DFT results

crystal, space group, theory, cell volume per atom [Å³ per atom], expt.
Fe3O6Ti, P1, r2SCAN+U, 10.6, -
ZrRe2, P63/mmc, PBE, 17.6, -
HLaRhSi, P4/nmm, r²SCAN, 16.9, -
AuGePdTb, Pna2_1, PBE, 19.5, -
BeSO4·H2O, Cc, PBE, 10.8, -
AlF6In2Na, Fm-3m, PBEsol, 14.2, -
Cr2HgO4, Fd-3m, r2SCAN+U, 11.8, "volume 11.53 Å³/atom (293 K, diffraction)"
FLuO, P4/nmm, vdW-DF-cx, 13.0, -